Calculated properties

[PBEsol] LiPtAl₂ (No. 225), compare: elements: volume in PBEsol = 13.76 Å³ per atom, formation energy in PBEsol = -0.829 eV per atom; vs measured: volume = 13.44 Å³/atom (diffraction)